Relaxed structures from a DFT study of Re on C's site in Si2CN4 (Aea2)

They can include metastable forms and reference structures, such as a clean host or a free molecule. Learned potentials proposed many of the starting structures, and made any amorphous part.

A periodic cell (C23N96ReSi48, charge +2, atomic moments summing to 0.8 μB), relaxed in r2SCAN with forces of up to 0.11 eV/Å left:
168
Lattice="0 -13.9259 0 0 0 -14.5487 10.9346 -6.963 -7.2743" pbc="T T T"
N 10.266 -17.558 -21.088
Si 10.39 -16.954 -19.46
Si 7.582 -18.154 -19.395
N 10.779 -15.297 -19.394
Si 8.748 -9.866 -19.44
N 8.518 -8.195 -19.322
C 8.179 -7.038 -19.242
N 7.849 -5.881 -19.12
N 8.87 -17.234 -18.673
N 10.24 -10.299 -18.677
N 7.49 -10.721 -18.641
Si 8.706 -16.734 -17.025
Si 7.675 -11.062 -16.964
Si 10.406 -9.787 -17.028
Si 4.923 -9.723 -16.978
Si 5.922 -4.071 -16.956
N 8.386 -15.075 -16.893
N 10.838 -8.152 -16.942
C 8.21 -13.883 -16.811
N 8.033 -12.694 -16.679
N 5.185 -8.077 -16.679
C 5.356 -6.88 -16.696
N 5.508 -5.683 -16.648
N 7.436 -17.609 -16.22
N 10.204 -17.097 -16.235
N 6.162 -10.659 -16.218
N 3.423 -10.209 -16.216
N 8.894 -10.069 -16.238
N 4.688 -3.044 -16.232
Si 10.353 -16.69 -14.565
Si 4.785 -16.557 -14.573
Si 3.269 -9.784 -14.552
Si 8.747 -9.652 -14.565
Si 2.2 -4.322 -14.558
Si 7.569 -17.944 -14.538
Si 0.724 -11.43 -14.539
Si 6.03 -10.978 -14.541
Re 1.828 -14.858 -14.353
N 1.262 -13.103 -14.399
N 2.847 -8.16 -14.365
N 8.401 -8.003 -14.355
N 0.318 -1.739 -14.36
N 10.705 -15.055 -14.345
N 4.659 -14.848 -14.336
C 10.882 -13.863 -14.321
C 5.219 -13.748 -14.333
N 5.677 -12.647 -14.28
C 2.911 -6.965 -14.329
C 8.086 -6.837 -14.314
N 3 -5.755 -14.242
N 7.758 -5.676 -14.222
N 3.184 -3.016 -13.869
N 6.053 -17.422 -13.803
N 8.841 -17.048 -13.787
N 7.529 -10.624 -13.795
N 4.79 -10.052 -13.789
N 10.241 -10.045 -13.794
N 0.65 -4.28 -13.785
N 2.092 -10.715 -13.724
N 2.489 -14.99 -12.322
Si 8.712 -16.701 -12.097
Si 7.667 -11.029 -12.124
Si 10.409 -9.76 -12.102
Si 4.952 -9.622 -12.12
Si 0.515 -4.393 -12.055
Si 5.894 -3.953 -12.142
Si 3.123 -2.757 -12.129
Si 2.248 -10.982 -12.045
C 5.373 -6.77 -11.951
C 8.203 -13.866 -11.883
C 2.628 -13.802 -11.918
N 7.968 -12.681 -11.894
N 5.311 -7.976 -11.928
C 0.052 -7.171 -11.886
N 5.418 -5.562 -11.932
N 8.434 -15.051 -11.82
N 10.873 -8.17 -11.756
N 2.719 -12.646 -11.679
N 0.275 -6.006 -11.609
N 7.422 -17.62 -11.383
N 10.204 -17.184 -11.359
N 4.669 -16.872 -11.403
N 6.157 -10.608 -11.381
N 8.893 -10.1 -11.351
N 2.006 -3.786 -11.365
N 0.702 -10.819 -11.335
N 3.437 -9.985 -11.344
Si 7.577 -18.14 -9.739
Si 10.411 -16.953 -9.664
Si 4.897 -16.637 -9.683
Si 5.966 -11.027 -9.723
Si 8.744 -9.832 -9.655
Si 3.263 -9.681 -9.65
Si 2.2 -4.091 -9.661
Si 0.523 -11.112 -9.647
N 7.806 -5.895 -9.605
C 0.034 -13.926 -9.512
C 5.419 -13.837 -9.481
N 5.505 -12.64 -9.538
C 8.173 -7.039 -9.474
N 5.315 -15.036 -9.379
C 2.761 -6.876 -9.387
N 2.667 -5.676 -9.367
N 10.866 -15.353 -9.324
N 0.186 -12.741 -9.326
N 8.54 -8.182 -9.298
N 2.865 -8.075 -9.346
N 6.088 -17.68 -8.972
N 8.886 -17.319 -8.954
N 10.218 -10.426 -8.951
N 3.374 -3.047 -8.953
N 7.485 -10.783 -8.948
N 2.046 -10.688 -8.945
N 4.787 -10.048 -8.937
N 0.67 -3.762 -8.946
Si 8.774 -16.972 -7.278
Si 7.614 -11.28 -7.299
Si 2.199 -11.026 -7.265
Si 10.412 -10.238 -7.275
Si 4.968 -9.749 -7.253
Si 0.498 -4.09 -7.266
Si 5.918 -4.129 -7.285
Si 3.23 -2.723 -7.262
C 8.252 -14.119 -7.098
N 7.936 -12.946 -7.128
N 5.471 -5.744 -7.063
N 8.577 -15.285 -7.032
N 2.872 -15.032 -6.964
C 2.724 -13.836 -6.997
N 2.58 -12.641 -6.966
C 5.447 -6.949 -7.022
N 0.122 -5.708 -6.963
N 5.424 -8.154 -6.92
N 7.453 -17.791 -6.528
N 6.136 -10.81 -6.527
N 0.663 -10.671 -6.545
N 8.891 -10.365 -6.535
N 3.423 -10.053 -6.533
N 2.021 -3.716 -6.537
N 4.74 -3.118 -6.51
Si 0.517 -11.094 -4.891
Si 3.257 -9.697 -4.865
Si 2.191 -4.103 -4.877
Si 4.891 -16.681 -4.831
Si 5.975 -11.083 -4.834
N 0.243 -12.748 -4.669
C 0.075 -13.938 -4.611
N 2.877 -8.082 -4.569
C 2.789 -6.882 -4.62
N 2.716 -5.678 -4.603
N 5.262 -15.073 -4.505
C 5.434 -13.88 -4.545
N 5.593 -12.689 -4.498
N 6.085 -17.688 -4.091
N 2.023 -10.671 -4.134
N 4.766 -10.079 -4.105
N 0.657 -3.858 -4.126
N 3.331 -3.048 -4.085
N 2.756 -12.808 -2.543
Si 2.237 -11.124 -2.508
Si 0.516 -4.356 -2.493
Si 3.136 -2.84 -2.404
C 2.639 -13.948 -2.257
N 0.258 -6.008 -2.288
C 0.082 -7.201 -2.198
N 2.506 -15.131 -1.812
N 0.723 -11.018 -1.685
N 2.004 -3.924 -1.681

A periodic cell (C11N48ReSi24, charge +3), relaxed in HSE06 with forces of up to 0.28 eV/Å left:
84
Lattice="10.9346 0 0 5.4673 -6.963 -7.2743 5.4673 6.963 -7.2743" pbc="T T T"
C 16.149 0.159 -14.332
N 13.442 -1.028 -12.395
N 19.457 -1.082 -12.044
C 19.209 0.09 -11.973
C 13.538 0.153 -11.942
N 18.981 1.265 -11.869
N 13.58 1.289 -11.663
N 15.61 -3.007 -11.399
Si 7.673 -4.101 -9.802
Si 16.904 2.727 -9.756
Si 13.134 -4.132 -9.676
Si 10.39 -2.801 -9.718
Si 15.884 -2.846 -9.676
Si 11.398 2.85 -9.651
Si 8.638 4.123 -9.678
N 16.584 1.08 -9.602
Si 14.191 4.195 -9.614
N 10.671 -1.144 -9.514
C 16.506 -0.107 -9.478
C 10.825 0.047 -9.46
N 10.974 1.239 -9.374
N 16.437 -1.3 -9.318
N 17.09 -3.97 -8.966
N 10.178 3.909 -8.956
N 11.625 -3.725 -8.939
N 8.888 -3.26 -8.937
N 14.368 -3.162 -8.95
N 7.466 3.099 -8.943
N 12.921 3.222 -8.935
N 15.678 3.617 -8.929
Si 6.132 -4.265 -7.271
Si 11.48 -4.038 -7.261
Si 8.743 -2.816 -7.272
Si 14.255 -2.811 -7.273
Si 7.648 2.664 -7.274
Si 13.037 2.82 -7.268
Si 15.874 3.781 -7.259
Si 10.273 4.311 -7.294
N 6.776 -6.146 -7.195
N 8.311 -1.2 -7.094
C 8.332 -0.01 -7.053
N 5.906 5.284 -7.087
N 10.1 6.031 -7.072
Re 7.35 6.147 -7.121
N 11.145 -5.718 -6.998
N 14.055 -1.136 -7.007
C 13.67 0.008 -7.021
N 8.373 1.194 -6.967
N 13.287 1.156 -6.997
N 8.675 3.938 -6.593
N 12.98 -3.691 -6.519
N 15.729 -3.448 -6.516
N 10.246 -3.114 -6.498
N 6.094 2.771 -6.496
N 11.538 3.408 -6.545
N 14.341 3.722 -6.534
N 7.545 -3.761 -6.439
Si 13.115 -4.08 -4.854
Si 4.934 -2.863 -4.869
Si 11.378 2.983 -4.883
Si 8.606 4.203 -4.863
Si 14.202 4.216 -4.89
Si 10.413 -2.679 -4.828
N 5.371 -1.238 -4.809
Si 5.952 2.675 -4.769
Si 7.683 -3.979 -4.744
C 10.909 0.154 -4.658
N 10.817 -1.045 -4.627
C 5.521 -0.075 -4.572
N 11.015 1.353 -4.634
N 5.673 1.087 -4.285
N 6.132 -3.787 -4.054
N 11.604 -3.709 -4.102
N 3.383 -3.073 -4.084
N 7.458 3.232 -4.08
N 12.89 3.372 -4.128
N 4.742 3.738 -4.113
N 8.89 -3.016 -4.044
N 2.666 1.145 -2.637
C 2.637 0.024 -2.309
N 8.046 1.206 -2.163
C 8.27 0.032 -2.084
N 8.508 -1.142 -1.948
N 2.548 -1.148 -1.809

A periodic cell (C11N48ReSi24, charge +2, net moment 1 μB), relaxed in HSE06 with forces of up to 0.16 eV/Å left:
84
Lattice="10.9346 0 0 5.4673 -6.963 -7.2743 5.4673 6.963 -7.2743" pbc="T T T"
C 16.351 0.047 -14.308
N 19.688 -0.95 -12.663
C 19.242 0.132 -12.187
N 13.788 -1.143 -11.868
N 18.887 1.202 -11.866
C 13.699 0.054 -11.817
N 13.61 1.252 -11.712
Si 7.691 -4.095 -9.731
Si 13.094 -4.094 -9.689
Si 15.869 -2.86 -9.679
Si 10.383 -2.751 -9.686
Si 16.986 2.724 -9.738
Si 11.438 2.88 -9.677
Si 8.692 4.189 -9.669
N 16.757 1.07 -9.597
Si 14.255 4.159 -9.611
N 10.631 -1.096 -9.482
C 16.463 -0.085 -9.49
C 10.902 0.074 -9.444
N 11.158 1.243 -9.37
N 16.189 -1.242 -9.346
N 17.099 -3.836 -8.944
N 11.614 -3.701 -8.921
N 14.376 -3.286 -8.912
N 8.893 -3.177 -8.922
N 7.515 3.155 -8.926
N 12.938 3.328 -8.927
N 15.706 3.547 -8.942
N 10.217 3.844 -8.935
Si 5.953 -4.167 -7.266
Si 14.196 -2.812 -7.265
Si 7.759 2.703 -7.268
Si 13.095 2.81 -7.292
Si 15.969 3.74 -7.282
Si 10.369 4.196 -7.259
Si 11.428 -4.097 -7.247
Si 8.678 -2.862 -7.243
N 5.715 5.398 -7.18
N 16.16 -5.799 -7.137
N 13.783 -1.193 -7.082
C 13.614 -0.008 -7.125
N 8.317 1.122 -7.111
N 13.44 1.177 -7.133
Re 15.421 6.571 -7.123
N 11.119 -5.74 -7.049
C 8.258 -0.075 -7.049
N 10.682 5.83 -6.971
N 8.206 -1.27 -6.941
N 14.424 3.657 -6.55
N 7.484 -3.901 -6.5
N 12.968 -3.77 -6.512
N 10.205 -3.152 -6.477
N 15.708 -3.162 -6.502
N 6.203 2.833 -6.479
N 11.63 3.263 -6.519
N 8.868 3.782 -6.505
Si 14.272 4.202 -4.937
Si 7.672 -4.121 -4.785
Si 13.095 -4.034 -4.838
Si 4.931 -2.794 -4.829
Si 10.375 -2.704 -4.821
Si 6.002 2.746 -4.767
Si 11.486 2.927 -4.846
Si 8.712 4.189 -4.842
N 5.3 -1.171 -4.563
N 10.763 -1.076 -4.591
C 11.022 0.098 -4.605
N 11.289 1.268 -4.562
C 5.443 0.01 -4.455
N 5.589 1.192 -4.279
N 6.134 -3.776 -4.083
N 11.596 -3.713 -4.092
N 3.411 -3.162 -4.077
N 7.513 3.196 -4.076
N 12.974 3.464 -4.092
N 10.222 3.811 -4.086
N 4.803 3.856 -4.117
N 8.839 -3.007 -4.043
N 2.626 1.231 -2.407
C 2.718 0.039 -2.299
N 2.808 -1.153 -2.166
N 7.903 1.123 -2.243
C 8.306 0.051 -1.996
N 8.811 -1.042 -1.591

A periodic cell (C11N48ReSi24, charge +1), relaxed in HSE06 with forces of up to 0.18 eV/Å left:
84
Lattice="10.9346 0 0 5.4673 -6.963 -7.2743 5.4673 6.963 -7.2743" pbc="T T T"
C 16.418 -0.012 -14.349
N 13.865 -1.159 -11.851
C 19.103 -0.061 -11.863
C 13.684 0.026 -11.921
N 18.995 1.132 -11.887
N 13.512 1.212 -11.948
N 19.197 -1.258 -11.78
Si 7.604 -4.181 -9.66
Si 13.141 -4.166 -9.699
Si 10.396 -2.868 -9.691
Si 15.834 -2.804 -9.691
Si 11.487 2.759 -9.71
Si 16.944 2.786 -9.706
Si 8.786 4.044 -9.71
Si 14.192 4.121 -9.704
C 10.916 -0.057 -9.478
N 11.171 1.114 -9.504
N 10.656 -1.227 -9.403
N 16.203 -1.193 -9.393
C 16.458 -0.022 -9.434
N 16.73 1.143 -9.417
N 15.679 3.672 -8.958
N 11.628 -3.81 -8.944
N 17.052 -3.768 -8.899
N 8.898 -3.341 -8.927
N 14.341 -3.188 -8.933
N 12.976 3.161 -8.945
N 7.492 3.269 -8.929
N 10.253 3.688 -8.929
N 16.347 5.784 -7.42
Si 11.472 -4.165 -7.267
Si 8.772 -2.791 -7.282
Si 14.136 -2.759 -7.276
Si 13.16 2.832 -7.267
Si 7.689 2.854 -7.26
Si 10.435 4.126 -7.268
Si 15.883 4.114 -7.312
Si 5.972 -3.901 -7.18
N 8.435 -1.144 -7.18
N 13.597 -1.173 -7.085
C 8.249 0.04 -7.136
C 13.593 0.026 -7.056
N 8.065 1.223 -7.059
N 10.821 5.76 -7.118
N 11.067 -5.783 -6.999
N 13.579 1.223 -6.972
N 5.536 -5.535 -6.717
N 12.995 -3.813 -6.525
N 7.506 -3.642 -6.492
N 10.266 -3.174 -6.519
N 15.681 -2.939 -6.506
N 6.178 3.223 -6.509
N 11.65 3.179 -6.498
N 8.914 3.811 -6.515
N 14.374 3.824 -6.519
Si 13.146 -4.206 -4.862
Si 7.672 -4.116 -4.849
Si 4.93 -2.756 -4.8
Si 10.425 -2.842 -4.837
Si 6.013 2.837 -4.844
Si 11.452 2.784 -4.84
Si 14.187 4.112 -4.826
Si 8.743 4.172 -4.838
C 10.92 -0.029 -4.619
N 5.646 1.204 -4.616
N 11.012 1.167 -4.627
N 10.838 -1.224 -4.533
C 5.461 0.026 -4.545
N 5.261 -1.152 -4.41
N 6.156 -3.762 -4.098
N 11.635 -3.836 -4.106
N 3.423 -3.227 -4.099
N 8.903 -3.18 -4.101
N 12.995 3.059 -4.07
N 7.521 3.202 -4.093
N 4.773 3.77 -4.092
N 10.258 3.781 -4.086
N 3.129 -1.167 -2.281
N 8.375 -1.213 -2.165
C 2.676 -0.096 -2.184
C 8.2 -0.026 -2.208
N 8.027 1.161 -2.21
N 2.046 0.983 -1.981
Re 0.519 0.341 -0.681

A periodic cell (C11N48ReSi24, net moment 1 μB), relaxed in HSE06 with forces of up to 0.30 eV/Å left:
84
Lattice="10.9346 0 0 5.4673 -6.963 -7.2743 5.4673 6.963 -7.2743" pbc="T T T"
C 16.369 0.023 -14.338
Re 10.438 -0.122 -13.221
C 19.495 0.155 -12.35
N 19.921 -1.059 -12.032
C 13.712 0.055 -11.864
N 18.702 1.024 -11.938
N 13.862 -1.136 -11.829
N 13.554 1.245 -11.846
Si 13.157 -4.163 -9.705
Si 7.683 -4.124 -9.694
Si 10.431 -2.851 -9.701
Si 15.886 -2.856 -9.678
Si 11.422 2.824 -9.725
Si 16.918 2.762 -9.722
Si 8.688 4.128 -9.731
Si 14.167 4.126 -9.7
N 11.024 1.177 -9.575
N 10.838 -1.216 -9.481
C 16.466 -0.059 -9.462
C 10.932 -0.02 -9.535
N 16.315 -1.247 -9.421
N 16.622 1.127 -9.438
N 7.472 3.194 -8.951
N 12.927 3.17 -8.958
N 15.649 3.643 -8.971
N 10.2 3.776 -8.956
N 11.642 -3.81 -8.949
N 17.09 -3.85 -8.914
N 8.91 -3.166 -8.94
N 14.364 -3.194 -8.947
Si 11.455 -4.142 -7.273
Si 8.767 -2.76 -7.275
Si 14.169 -2.818 -7.28
Si 7.679 2.85 -7.282
Si 13.076 2.788 -7.285
Si 15.815 3.998 -7.313
Si 10.382 4.173 -7.289
Si 6.014 -4.066 -7.205
N 16.085 5.676 -7.185
N 8.392 -1.131 -7.051
C 13.549 -0.035 -7.078
C 8.272 0.061 -7.063
N 13.406 1.153 -7.07
N 10.817 5.789 -7.064
N 10.983 -5.745 -7.018
N 13.675 -1.225 -7.039
N 8.165 1.254 -7.026
N 5.65 -5.611 -6.567
N 12.986 -3.837 -6.545
N 7.542 -3.696 -6.515
N 10.277 -3.119 -6.524
N 15.707 -3.057 -6.541
N 6.149 3.131 -6.528
N 11.583 3.19 -6.524
N 14.326 3.68 -6.506
N 8.861 3.866 -6.528
Si 13.09 -4.247 -4.878
Si 7.676 -4.094 -4.851
Si 14.27 4.161 -4.852
Si 4.882 -2.81 -4.843
Si 10.416 -2.776 -4.839
Si 6.037 2.765 -4.848
Si 11.477 2.865 -4.839
Si 8.733 4.189 -4.839
N 10.788 -1.145 -4.565
C 5.448 -0.028 -4.572
C 11.007 0.035 -4.584
N 5.805 1.115 -4.6
N 11.236 1.214 -4.553
N 5.092 -1.17 -4.492
N 11.602 -3.795 -4.11
N 6.154 -3.726 -4.111
N 3.402 -3.314 -4.106
N 8.884 -3.121 -4.108
N 7.525 3.206 -4.1
N 12.96 3.354 -4.069
N 4.793 3.67 -4.08
N 10.233 3.78 -4.087
N 2.846 -1.19 -2.272
C 2.739 0.005 -2.301
N 2.644 1.204 -2.305
C 8.225 -0.02 -2.187
N 8.085 1.171 -2.216
N 8.363 -1.21 -2.109

A periodic cell (C11N48ReSi24, charge -1), relaxed in HSE06 with forces of up to 0.47 eV/Å left:
84
Lattice="10.9346 0 0 5.4673 -6.963 -7.2743 5.4673 6.963 -7.2743" pbc="T T T"
C 16.363 0.021 -14.347
Re 10.327 -0.046 -13.327
C 19.507 0.203 -12.365
N 19.878 -1.065 -12.091
C 13.713 0.059 -11.875
N 13.567 1.25 -11.869
N 13.888 -1.128 -11.818
N 18.644 0.993 -11.844
Si 13.164 -4.156 -9.702
Si 7.684 -4.114 -9.706
Si 10.434 -2.854 -9.713
Si 15.884 -2.835 -9.685
Si 11.421 2.818 -9.726
Si 16.912 2.778 -9.716
Si 8.685 4.126 -9.734
Si 14.171 4.13 -9.691
N 10.83 -1.218 -9.485
C 10.932 -0.023 -9.54
C 16.437 -0.031 -9.46
N 11.037 1.174 -9.548
N 16.283 -1.22 -9.439
N 16.58 1.154 -9.406
N 12.927 3.171 -8.959
N 15.652 3.667 -8.963
N 10.198 3.772 -8.957
N 11.651 -3.802 -8.945
N 17.104 -3.799 -8.927
N 8.92 -3.177 -8.941
N 14.37 -3.191 -8.94
N 7.471 3.194 -8.947
Si 11.469 -4.145 -7.269
Si 8.777 -2.769 -7.279
Si 14.169 -2.826 -7.267
Si 7.68 2.832 -7.28
Si 13.079 2.789 -7.284
Si 15.844 3.987 -7.289
Si 10.374 4.169 -7.289
Si 6.01 -4.045 -7.221
N 8.418 -1.135 -7.063
C 13.517 -0.047 -7.085
C 8.32 0.058 -7.086
N 13.372 1.141 -7.08
N 8.241 1.253 -7.059
N 10.798 5.789 -7.072
N 10.98 -5.747 -7.04
N 13.638 -1.237 -7.043
N 5.386 5.568 -7.034
N 5.616 -5.584 -6.692
N 12.997 -3.858 -6.533
N 7.54 -3.675 -6.514
N 10.283 -3.128 -6.519
N 15.718 -3.008 -6.541
N 6.142 3.018 -6.53
N 11.582 3.196 -6.526
N 14.334 3.657 -6.513
N 8.853 3.863 -6.527
Si 13.09 -4.302 -4.855
Si 7.673 -4.095 -4.857
Si 14.273 4.192 -4.868
Si 4.876 -2.814 -4.837
Si 10.414 -2.78 -4.833
Si 6.036 2.747 -4.839
Si 11.48 2.874 -4.84
Si 8.727 4.198 -4.841
N 10.769 -1.138 -4.577
C 10.991 0.041 -4.592
N 11.221 1.22 -4.562
C 5.465 -0.041 -4.517
N 5.835 1.098 -4.526
N 5.099 -1.181 -4.447
N 11.602 -3.781 -4.101
N 6.151 -3.735 -4.112
N 3.397 -3.313 -4.107
N 8.879 -3.119 -4.104
N 7.525 3.212 -4.097
N 12.965 3.344 -4.081
N 4.786 3.649 -4.081
N 10.23 3.786 -4.091
N 2.845 -1.189 -2.275
C 2.724 0.006 -2.297
N 2.62 1.204 -2.301
C 8.226 -0.014 -2.183
N 8.09 1.177 -2.222
N 8.352 -1.205 -2.111

A periodic cell (C11N48ReSi24, charge -2, net moment 1 μB), relaxed in HSE06 with forces of up to 0.24 eV/Å left:
84
Lattice="10.9346 0 0 5.4673 -6.963 -7.2743 5.4673 6.963 -7.2743" pbc="T T T"
Re 12.134 0.028 -14.459
C 16.434 -0.055 -14.331
C 13.313 0.005 -12.624
N 13.68 -1.126 -12.099
N 13.546 1.177 -12.102
C 19.112 -0.045 -11.868
N 19.214 -1.245 -11.828
N 18.99 1.15 -11.849
Si 13.151 -4.157 -9.72
Si 10.41 -2.858 -9.71
Si 15.816 -2.744 -9.731
Si 11.442 2.803 -9.725
Si 16.956 2.837 -9.701
Si 14.184 4.104 -9.71
Si 8.724 4.301 -9.69
Si 7.618 -4.25 -9.602
N 10.782 -1.218 -9.5
C 10.944 -0.029 -9.504
C 16.362 0.051 -9.477
N 15.993 -1.086 -9.449
N 11.093 1.161 -9.445
N 16.746 1.185 -9.437
N 17.081 -3.596 -8.961
N 8.91 -3.248 -8.958
N 10.236 3.773 -8.961
N 11.636 -3.814 -8.948
N 14.34 -3.192 -8.943
N 12.947 3.177 -8.942
N 7.492 3.297 -8.946
N 15.674 3.699 -8.941
Si 11.482 -4.197 -7.274
Si 5.962 -3.944 -7.276
Si 8.779 -2.797 -7.299
Si 14.147 -2.794 -7.278
Si 7.673 2.824 -7.306
Si 13.131 2.815 -7.269
Si 10.402 4.1 -7.283
Si 15.903 4.059 -7.264
C 8.361 0.034 -7.176
N 8.089 1.196 -7.181
N 11.142 -5.832 -7.051
N 13.567 -1.206 -7.093
N 8.668 -1.121 -7.138
C 13.566 -0.008 -7.087
N 5.635 5.59 -7.063
N 13.55 1.191 -7.033
N 10.82 5.72 -7.018
N 5.586 -5.527 -6.908
N 12.995 -3.833 -6.516
N 7.465 -3.527 -6.519
N 10.258 -3.248 -6.52
N 15.675 -2.958 -6.528
N 6.137 3.008 -6.522
N 11.622 3.141 -6.501
N 8.9 3.738 -6.544
N 14.357 3.773 -6.51
Si 7.658 -4.19 -4.921
Si 8.667 4.271 -4.902
Si 13.164 -4.163 -4.83
Si 10.391 -2.858 -4.849
Si 4.93 -2.787 -4.83
Si 6.015 2.783 -4.829
Si 11.423 2.807 -4.814
Si 14.17 4.085 -4.817
N 10.762 -1.21 -4.625
C 10.876 -0.015 -4.615
N 10.972 1.183 -4.567
N 5.381 -1.192 -4.5
C 5.502 -0.004 -4.49
N 5.65 1.185 -4.426
N 6.143 -3.796 -4.117
N 11.634 -3.795 -4.104
N 3.415 -3.158 -4.089
N 8.88 -3.209 -4.104
N 12.978 3.053 -4.058
N 7.519 3.199 -4.106
N 4.774 3.757 -4.111
N 10.218 3.852 -4.13
N 3.048 -0.998 -2.324
N 8.401 -1.209 -2.162
C 8.229 -0.022 -2.213
N 8.056 1.165 -2.225
C 2.426 -0.176 -1.552
N 2.211 1.146 -1.622

A periodic cell (C11N48ReSi24, charge -3), relaxed in HSE06 with forces of up to 0.56 eV/Å left:
84
Lattice="10.9346 0 0 5.4673 -6.963 -7.2743 5.4673 6.963 -7.2743" pbc="T T T"
Re 12.077 -0.038 -14.313
C 16.437 -0.047 -14.323
C 13.36 0.006 -12.656
N 13.566 1.188 -12.077
N 13.754 -1.094 -12.029
N 19.297 -1.202 -11.893
C 19.155 -0.008 -11.891
N 19.004 1.183 -11.834
Si 13.146 -4.158 -9.718
Si 10.417 -2.845 -9.712
Si 15.829 -2.785 -9.727
Si 11.432 2.816 -9.731
Si 16.943 2.807 -9.705
Si 14.186 4.103 -9.705
Si 7.672 -4.24 -9.627
Si 8.683 4.325 -9.623
N 10.845 -1.216 -9.506
C 10.979 -0.024 -9.52
C 16.352 0.013 -9.484
N 11.1 1.168 -9.468
N 16.682 1.161 -9.468
N 16.044 -1.138 -9.424
N 17.094 -3.632 -8.966
N 8.905 -3.147 -8.972
N 7.486 3.21 -8.952
N 10.223 3.76 -8.959
N 11.634 -3.812 -8.941
N 14.345 -3.21 -8.935
N 12.934 3.191 -8.945
N 15.661 3.657 -8.941
Si 11.48 -4.192 -7.264
Si 5.979 -3.964 -7.283
Si 8.773 -2.797 -7.3
Si 14.161 -2.809 -7.274
Si 7.675 2.803 -7.298
Si 13.103 2.817 -7.274
Si 15.905 3.989 -7.26
Si 10.373 4.118 -7.29
N 13.613 -1.212 -7.088
C 8.392 0.032 -7.119
C 13.558 -0.015 -7.097
N 8.202 1.209 -7.144
N 13.487 1.18 -7.06
N 11.156 -5.825 -7.019
N 5.577 -5.559 -7.008
N 8.623 -1.137 -7.049
N 5.636 5.482 -7.047
N 10.843 5.727 -7.027
N 12.991 -3.817 -6.503
N 7.469 -3.548 -6.523
N 10.257 -3.237 -6.52
N 15.681 -2.991 -6.511
N 6.126 2.906 -6.521
N 11.599 3.156 -6.51
N 14.351 3.731 -6.513
N 8.875 3.759 -6.541
Si 7.666 -4.204 -4.915
Si 8.671 4.299 -4.894
Si 13.155 -4.134 -4.812
Si 4.906 -2.784 -4.81
Si 10.382 -2.845 -4.847
Si 6.024 2.77 -4.817
Si 11.434 2.83 -4.82
Si 14.184 4.101 -4.834
N 10.777 -1.203 -4.621
C 10.912 -0.008 -4.616
N 11.033 1.186 -4.583
N 5.311 -1.176 -4.488
C 5.489 0.002 -4.448
N 5.698 1.179 -4.358
N 6.134 -3.781 -4.121
N 11.616 -3.792 -4.102
N 8.868 -3.182 -4.105
N 3.385 -3.115 -4.06
N 12.966 3.141 -4.074
N 7.523 3.21 -4.1
N 4.781 3.754 -4.114
N 10.209 3.827 -4.123
C 8.239 -0.021 -2.201
N 8.058 1.165 -2.218
N 8.415 -1.207 -2.149
N 2.943 -1.087 -1.968
N 2.562 1.196 -1.94
C 2.425 -0.01 -1.401

A periodic cell (C11N48ReSi24, charge -5), relaxed in HSE06 with forces of up to 0.20 eV/Å left:
84
Lattice="10.9346 0 0 5.4673 -6.963 -7.2743 5.4673 6.963 -7.2743" pbc="T T T"
Re 20.799 0.007 -14.36
C 16.352 0.097 -14.309
C 19.494 0.027 -12.724
N 19.292 -1.158 -12.167
N 19.078 1.106 -12.096
N 13.855 -1.155 -11.811
C 13.715 0.041 -11.843
N 13.586 1.239 -11.814
Si 7.672 -4.237 -9.76
Si 8.593 4.293 -9.773
Si 10.409 -2.817 -9.717
Si 15.899 -2.838 -9.703
Si 16.991 2.775 -9.727
Si 11.402 2.911 -9.697
Si 13.196 -4.283 -9.608
Si 14.213 4.277 -9.602
N 16.159 -1.177 -9.532
N 10.681 -1.132 -9.464
C 16.481 -0.028 -9.489
C 10.823 0.063 -9.518
N 10.972 1.257 -9.518
N 16.779 1.123 -9.374
N 12.931 3.207 -8.965
N 15.698 3.587 -8.955
N 10.182 3.917 -8.959
N 11.668 -3.701 -8.936
N 17.174 -3.654 -8.915
N 8.946 -3.295 -8.925
N 14.403 -3.18 -8.93
N 7.531 3.191 -8.921
Si 6.029 -4.011 -7.251
Si 11.493 -4.046 -7.256
Si 8.797 -2.83 -7.269
Si 14.246 -2.784 -7.271
Si 7.727 2.801 -7.272
Si 13.052 2.805 -7.301
Si 15.888 3.904 -7.273
Si 10.375 4.225 -7.264
N 13.132 1.112 -7.206
N 8.328 -1.192 -7.14
C 8.317 0.006 -7.115
C 13.521 -0.014 -7.134
N 8.297 1.205 -7.065
N 11.04 -5.677 -7.019
N 5.404 -5.532 -7.038
N 13.898 -1.145 -7.044
N 5.372 5.482 -6.965
N 10.687 5.874 -6.991
N 7.568 -3.741 -6.473
N 13.009 -3.704 -6.535
N 10.308 -3.055 -6.467
N 15.787 -2.966 -6.511
N 6.197 2.938 -6.499
N 11.583 3.236 -6.506
N 14.395 3.481 -6.51
N 8.866 3.842 -6.491
Si 13.214 -4.285 -4.891
Si 14.207 4.221 -4.925
Si 7.757 -4.05 -4.785
Si 4.931 -2.792 -4.813
Si 11.52 2.745 -4.8
Si 6.035 2.791 -4.791
Si 8.741 4.138 -4.795
Si 10.551 -2.649 -4.734
N 11.289 1.146 -4.484
N 5.245 -1.172 -4.421
C 5.446 0.007 -4.44
N 5.636 1.187 -4.421
N 11.074 -1.152 -4.35
N 11.666 -3.895 -4.131
N 6.199 -3.723 -4.095
N 3.465 -3.266 -4.1
N 13.005 3.307 -4.103
N 10.255 3.743 -4.088
N 4.813 3.804 -4.119
N 8.948 -3.043 -4.049
C 11.636 -0.018 -4.001
N 7.547 3.153 -4.04
C 12.867 -0.042 -2.899
N 2.422 -1.212 -2.597
N 2.372 1.087 -2.398
N 7.983 1.099 -2.028
N 8.41 -1.184 -1.791
C 8.545 0.084 -1.393
